NbAlO₄ in I4₁md, #109 by r2SCANh => E_f -3.05 eV atom⁻¹
ZnSb₂ in Pna2₁, #33, temperature: 600, bands: hse06, carriers: electrons, doping: 19 by phonons at Γ and the response to a field (r2SCAN) => static dielectric constant εs (AMSET input) 13.6, effective energy of the polar optical phonons 19 meV
YBi2Se4 in R-3m by r2SCAN+D4 => current spin polarization P (majority minus minority) 0.00 %, square root of the Fermi-surface average of v_F² 3.55 10⁵ m/s, plasma frequency along the a axis 2.77 eV, ħω_p,b 2.77 eV, c-axis plasma frequency 1.29 eV, lowest Drude plasma frequency in any crystal direction 1.29 eV
VCo3 in Pm-3m by r²SCAN => cell volume per atom 10.8 Å^3/atom [expt.: VCo3 (P6/mmm): volume = 11.21 Å³/atom (diffraction)]
Cr₁₉NdO₄₈ in R3, #146, temperature: 300 by Boltzmann equation in r2SCAN+U (remark: without scattering by spins) => orientation-averaged phonon thermal conductivity at T = 300 K from r²SCAN+U Boltzmann transport calculations 1.02 W m-1 K-1, minimum over directions of the lattice thermal conductivity κl at 300 K from Boltzmann transport using r2SCAN with a Hubbard U correction 0.91 W m-1 K-1, κ_lat anisotropy ratio (max/min) at 300 K from BTE calculations using r2SCAN with a Hubbard U correction 1.18
SnCa₅Br₄ in I4/m, #87 by r²SCAN => density 3.66 g/cm³, energy above the convex hull of competing phases 183 meV per atom, atomisation energy per atom 3.34 eV atom⁻¹, total density of states (TDOS) at EF 0.48 per eV per atom
Au₂ZnCdCs₂Te₄ in C222, #21 by r2SCANh (remark: without LO-TO splitting) => highest-frequency Γ mode without LO–TO splitting 193 cm-1
rutile GeO2 in P42/mnm by G0W0 with spin-orbit coupling => calculated band gap Eg 4.50 eV [expt.: optical gap = 5.35 eV (rutile, direct-allowed transition)]
α-Si3N4 in P31c by r²SCAN => E_f -1.28 eV atom⁻¹ [expt.: formation enthalpy = -850.9 kJ/mol (α)]
Bi₂AlRh₃ in P6̄2m, #189 by r²SCAN => cell volume per atom 20.1 Å^3/atom
Ge₃TeSe₂ in Pnma, #62 by r2SCAN+rVV10 => modulus of rigidity (G) 18 GPa, modulus of elasticity 43 GPa
Nb₂ZnTl₄O₈ in C2/m, #12 by r2SCAN with independent particles and HSE06's gap, at long wavelengths => zero-frequency birefringence at the independent-particle level 0.021, index of refraction n(λ → ∞) at the independent-particle level 2.11
Sm2O2(O2) in C2/m by HSE (remark: 4f levels left out) => calculated minimum direct band gap 5.63 eV
CdZnC₂N₄ in I2₁2₁2₁, #24 by r2SCAN+rVV10 => modulus of rigidity (G) 15 GPa, modulus of elasticity 41 GPa
TiSiSe₃ in C2/m, #12 by r2SCAN+rVV10 => net magnetic moment μ 0.00 μ_B/atom
Mn₂As in P4/nmm, #129 by phonons alone in PBEsol, with the spins held in order, at 300 K (remark: relaxed again to an a axis 7% shorter than its try's) => phonon-limited electron MFP at 300 K 2.2 nm, ρph(300 K) 169.01 μΩ cm
Sb₂Se₂S in Pnma, #62 by r2SCAN+rVV10 => density 5.46 g/cm³, atomisation energy per atom 3.11 eV atom⁻¹
CuPrRaS₃(011) slab in Cmcm, #63 by r2SCAN+rVV10 => surface formation energy 0.70 J/m^2
GeSi₄C₅(312) slab in I4̄, #82 by r²SCAN (remark: may be polar) => surface formation energy 3.11 J/m^2
TaAu₂CuTe₄ in P4̄2m, #111 by DD-r2SCANH with spin-orbit coupling => lowest direct band-to-band transition energy minus band gap in DD-r2SCANH 0.37 eV
Sc₆O₅N(103) slab in Pmmm, #47 by r²SCAN => surface formation energy 1.22 J/m^2
CuLuO₂ in R3̄m, #166 by r2SCAN+U => E_f -2.66 eV atom⁻¹
NiFe₃P₁₀S₂ in P1̄, #2 by HSE06 with spin-orbit coupling => bandgap calculated using HSE06 with SOC 0.23 eV, signed inversion gap at the HSE06 level (positive if normal, negative if inverted) 0.31 eV
Al₂Mg₂O₅ in P3̄m1, #164 by r²SCAN => modulus of rigidity (G) 71 GPa, modulus of elasticity 171 GPa